Computed values

Q: What does hybrid DFT (HSE06) give for the (10-10) surface of Cs2LaAgI6 (P-3m1) (14.5 Å film)?
A: The computed band gap is 3.53 eV.

Q: What does hybrid DFT (HSE06) give for Ga2Co3V(110) (P4/mmm) (t_film = 7.6 Å)?
A: The computed band gap is 0.00 eV.

Q: What does SG4 give for bismuth tungstate (Bi2WO6) (C2/m)?
A: The computed band gap is 2.01 eV.

Task: estimate the sX-LDA result for the (10-11) face of cadmium oxide (CdO) (P6_3/mmc) (t_film = 8.2 Å).
Answer: computed band gap 1.34 eV
Measurements on bulk CdO (Fm-3m) find an optical gap of 2.3 eV (direct).

Q: What does HSE03+SOC give for PtCoW2(100) (I4/mmm) (t_film = 7.5 Å)?
A: The computed band gap is 0.00 eV.

Q: What does hybrid DFT (HSE06) give for the (001) surface of TiV3 (Cmcm) (8.4 Å film)?
A: The computed band gap is 0.00 eV.

Q: What does HSE12 give for IrTi4Zr(010) (C2/m) (t_film = 4.5 Å)?
A: The computed band gap is 0.00 eV.

Task: estimate the r2SCAN+D3(BJ) result for a 2D sheet of SbSe2 (P-3m1) (5-layer slab).
Answer: computed band gap 0.00 eV

Task: estimate the DFT (LDA) result for Li2TlMnBr6 (P-1).
Answer: computed band gap 0.00 eV

Q: What does HSE12 give for Ag2CdSiS4 (I-42m)?
A: The computed band gap is 2.45 eV.
As measured, Ag2CdSiS4 (Pmn21) has a band gap of 2.56 eV (powder, diffuse reflectance).

Q: What does HISS give for indium sulfide (In2S3) (Pbam)?
A: The computed band gap is 2.53 eV.
As measured, In2S3 (β, I41/amd) has a band gap of 2.0 eV.

Task: estimate the hybrid DFT (HSE06) result for InPd2Sr (R-3m).
Answer: computed band gap 0.00 eV

Q: What does LDA+SOC give for Np2AsP (P4/mmm)?
A: The computed band gap is 0.00 eV.

Q: What does hybrid DFT (HSE06) give for the (110) surface of ScHfIrCo (F-43m) (6.7 Å film)?
A: The computed band gap is 0.00 eV.

Task: estimate the hybrid DFT (HSE06) result for AlZn4Au5(110) (P4/mmm) (t_film = 8.9 Å).
Answer: computed band gap 0.00 eV

Q: What does hybrid DFT (HSE06) give for Ge2N2S (Cmc21)?
A: The computed band gap is 3.84 eV.

Task: estimate the hybrid DFT (HSE06) result for V4N2PAs(11-20) (P-6m2) (t_film = 4.5 Å).
Answer: computed band gap 0.00 eV

Task: estimate the DFT (PBEsol) result for NbW4Mo2 (Fmm2).
Answer: computed band gap 0.00 eV

Task: estimate the hybrid DFT (HSE06) result for Ru4WV5(110) (P4/mmm) (t_film = 6.3 Å).
Answer: computed band gap 0.00 eV

Q: What does hybrid DFT (HSE06) give for Zn6Cu6Mg(10-11) (P6/mmm) (t_film = 7.6 Å)?
A: The computed band gap is 0.00 eV.

Task: estimate the hybrid DFT (HSE06) result for Mn3Ni2 (P4/mmm).
Answer: computed band gap 0.00 eV

Task: estimate the PBE0 result for MgCa5TeS5 (Cm).
Answer: computed band gap 3.75 eV

Task: estimate the hybrid DFT (HSE06) result for a (110) film of TiRh2Al3 (about 8 Å thick (on the ordered crystal's own axes)).
Answer: computed band gap 0.00 eV

Task: estimate the hybrid DFT (HSE06) result for the (11-20) surface of NiTe (R3m) (20.7 Å film).
Answer: computed band gap 0.00 eV